DFT results

| compound | symmetry | case | functional | result | lab value |
|---|---|---|---|---|---|
| NaC4Bi2Se | No. 10 | - | r2SCAN+rVV10 | E_form -0.21 eV/atom | - |
| La3Lu3MoSb2 (lanthanum lutetium molybdenum antimonide) | No. 189 | - | DFT-r2SCAN | G 34 GPa; tensile modulus 86 GPa | - |
| Zr-Fe-Ni compound Zr2Fe3Ni | No. 51 | (011)-oriented surface | DFT-r2SCAN | specific surface energy 2.25 J/m2 | - |
| silver aluminium oxide (AgAlO2) | No. 33 | - | DFT-r2SCAN | V/N 12.7 Å^3/atom | volume = 12.73 Å³/atom (diffraction) |
| Ge3B7As3N7 | No. 143 | - | DFT-r2SCAN | ρ_calc 3.48 g/cc; energy above the lowest-energy combination of other phases 9 meV per atom; atomization energy per atom 5.83 eV/atom | - |
| Ag3TaTe4 (silver tantalum telluride) | No. 215 | H(i) center | the study of a defect (r2SCAN+rVV10, against HSE06's band edges) | E_f(defect) at E_F = (E_V + E_C)/2 for the most favorable chemical potentials 1.67 eV | - |
| MnW7Se15Br | No. 8 | - | DFT-HSE06 | calculated VBM–CBM gap 0.27 eV | - |
| Ni3Se8 (nickel selenide) | No. 148 | - | DFT-r2SCAN | ρ_calc 6.30 g/cc; energy above the lowest-energy combination of other phases 31 meV per atom; atomization energy per atom 3.34 eV/atom; density of states at the Fermi level 0.38 per eV per atom | - |
| Mg4Pd5Sb4 | P-4m2 | (100) surface | DFT-r2SCAN | r2SCAN-calculated energy of nondissociative adsorption of H2 -0.07 eV | - |
| Ni2PdGa3 | Cmmm | interstitial He | DFT-r2SCAN | difference in total cell magnetic moment (with minus without one interstitial He atom) 0.00 Bohr magnetons | - |
| K2Sc9Te12 | P-31m | - | r2SCAN+rVV10 | ρ_calc 4.86 g/cc; energy above the lowest-energy combination of other phases 21 meV per atom; atomization energy per atom 4.46 eV/atom; density of states at the Fermi level 0.25 per eV per atom | - |
| Sr4UON4 | I4/m | face: (0 0 1) | DFT-r2SCAN | {001} Wulff area fraction 39 % | - |
| ScHf5N5 | C2/m | - | DFT-r2SCAN | magnetic moment per atom 0.00 μ_B/atom | - |
| AlSiSe | No. 166 | - | r2SCAN+rVV10 | G 24 GPa; tensile modulus 60 GPa | - |
| Ba2Ca2Cu3O8 (barium calcium copper oxide) | No. 139 | - | DFT-r2SCAN | V/N 13.2 Å^3/atom | - |
| BaSrCuH4F | Ama2 | - | DFT-HSE06 | calculated VBM–CBM gap 3.19 eV | - |
| Ag14In6Ga7IrO28 | P-3 | - | r2SCANh | calculated VBM–CBM gap 1.02 eV | - |
| Mg4Rh2AgAuSb4 | I-4 | - | r2SCAN+rVV10 | V/N 21.0 Å^3/atom | - |
| Ge6B7As6N7 | P-6 | - | DFT-HSE06 | calculated lowest direct bandgap 2.04 eV; calculated band gap with SOC 1.66 eV | - |
| Rh-Pd-Bi compound RhPdBi6 | No. 59 | (001)-oriented surface | DFT-r2SCAN | specific surface energy 0.53 J/m2 | - |
| gadolinium zirconate (Gd2Zr2O7) | No. 25 | - | DFT-r2SCAN | ρ_calc 6.88 g/cc; atomization energy per atom 7.33 eV/atom | - |
| Rh-Pd-Be compound Rh3PdBe3 | No. 107 | - | DFT-r2SCAN | E_form -0.53 eV/atom | - |
| InAlP2 | I-42d | start: r²SCAN | GW (G0W0 from r2SCAN) | calculated VBM–CBM gap 2.52 eV | Al0.5In0.5P (alloy, F-43m): smallest direct gap = 2.69 eV (film, 5 K) |
| Co7Al | Fm-3m | - | DFT-r2SCAN | maximum local magnetic moment 1.94 Bohr magnetons; volume magnetization μ_0M 1.53 T; abs((N_↑ − N_↓)/(N_↑ + N_↓)) at E_F 68 %; FM stabilisation energy against the most favourable competing order 135 meV per magnetic atom | - |
| BiNb5O15 (bismuth niobium oxide) | No. 2 | - | DFT-r2SCAN | calculated VBM–CBM gap 1.95 eV | - |
| K8Na7MoC16 (potassium sodium molybdenum carbide) | No. 6 | - | DFT-r2SCAN | E_form 0.20 eV/atom | - |
| FeNiSb6 (iron nickel antimonide) | No. 201 | - | r2SCANh | magnetic moment per atom 0.00 μ_B/atom | - |
| Cs4MgS3 (cesium magnesium sulfide) | No. 2 | - | DFT-HSE06 | calculated lowest direct bandgap 3.49 eV; calculated band gap with SOC 3.44 eV | - |
| LiCuMgSiO4 | No. 20 | - | DFT-HSE06 | E_form -2.31 eV/atom | - |
| W2ReRh3 | P21/m | - | DFT-r2SCAN | bulk modulus K 327 GPa | - |
| HgF2·H2O | P21/c | - | DFT-r2SCAN | bulk modulus K 17 GPa | - |
| Fe2Mo3O12 | Pbcn | - | r2SCANh | calculated lowest direct bandgap 3.47 eV; ρ_calc 3.53 g/cc; energy above the lowest-energy combination of other phases -17 meV per atom | - |